First-principles data

Sr2Zn2O2SeTe (P3m1) was studied in PBEsol, where its elastic constant C13 equals 32.58 GPa, its elastic constant C33 equals 76.77 GPa, its elastic constant C44 equals 25.82 GPa, its ν_VRH equals 0.289, its longitudinal acoustic velocity (polycrystalline average) equals 4.201 km s⁻¹ and its transverse acoustic velocity vT in polycrystalline form equals 2.287 km s⁻¹.
Within r²SCAN, Mg2AgInSe4 (I-42m) (4 GPa) is found to have a ΔV/V of -6.675 %.
Ga2IClBr4 (P1) was studied in HSE06+D3(BJ), where its electron effective mass equals 0.81 m_e.
Within r²SCAN, CuAl2-type In2Cu (I4/mcm) (sheared by +1.5% between the [001] and [100] axes) is found to have a D(E) averaged from about 0.2 eV below to about 0.2 eV above EF of 0.366 states/eV per atom, an E(ε) − E(0) of 0.150 meV per atom and a shear stress component of 0.233 GPa.
Zr2VIn3 (R-3m) (lattice parameters set to Zr2VAl3 values) was studied in r²SCAN, where its lowest optical-branch frequency at the BZ center (negative for an imaginary mode) equals 51.90 cm-1.
Within HSE06, NiCuAs (P4/nmm) is found to have a computed band gap Eg of 0.00 eV.
Mg5In (P-62m) was studied in PBEsol, where its D(E) averaged from about 0.2 eV below to about 0.2 eV above EF equals 0.466 states/eV per atom, its ħω_p (directional average) equals 7.244 eV, its in-plane Drude plasma frequency equals 7.280 eV, its c-axis unscreened plasma energy equals 7.170 eV, its bulk resistivity × MFP, directional mean equals 9.556 10⁻¹⁶ Ω m² and its in-plane ρ0 × λ (⊥ c) equals 9.718 10⁻¹⁶ Ω m².
Ti2VCu (P42/mmc) was studied in optB88-vdW, where its computed band gap Eg equals 0.00 eV.
Sc2MnRu2Sn (P-3m1) was studied in HSE06, where its computed band gap Eg equals 0.00 eV.
NbRhSb (F-43m) was studied in PET-OMAD-S (machine-learned potential), where its bulk modulus K equals 136 GPa.
Within r²SCAN, InAl4Sb5 (Imm2) (+3% biaxial strain in the (001) plane, other dimensions held) is found to have a lowest optical-branch frequency at the BZ center (negative for an imaginary mode) of 48.34 cm-1.
Within r2SCAN+SOC, Ga4BP4Sb (R3m) (3 GPa) is found to have a D(E) averaged from about 0.2 eV below to about 0.2 eV above EF of 0.098 states/eV per atom.
Within r²SCAN, alpha-silver gallium oxide (R-3m) (under uniaxial strain of -2% in the [0001] direction) is found to have an a-axis lattice constant of 3.006 angstrom, a lattice constant c of 18.26 angstrom, a theoretical density of 7.306 g cm⁻³, an average nearest-neighbour interatomic distance of 2.011 angstrom, a minimum first-shell distance around Ag of 2.064 angstrom and a longest Ag bond length in the first coordination shell of 2.064 angstrom. As measured, unstrained AgGaO2 (3-layer polytype, R-3m) has a = 2.989, c = 18.534 Å (powder).
Within HSE06, MgZn2In2Se6 (P1) (-1% biaxial strain in the (100) plane) (remark: without LO-TO splitting) is found to have a highest-frequency Γ mode without LO–TO splitting of 315 cm-1.
Within PBEsol, Ti2Al (P6_3/mmc) is found to have a D(E) averaged from about 0.2 eV below to about 0.2 eV above EF of 1.127 states/eV per atom.
Within PET-OMAD-S (machine-learned potential), ZrSn2SiO8 (Cmm2) is found to have a volume of 11.1 A^3/atom.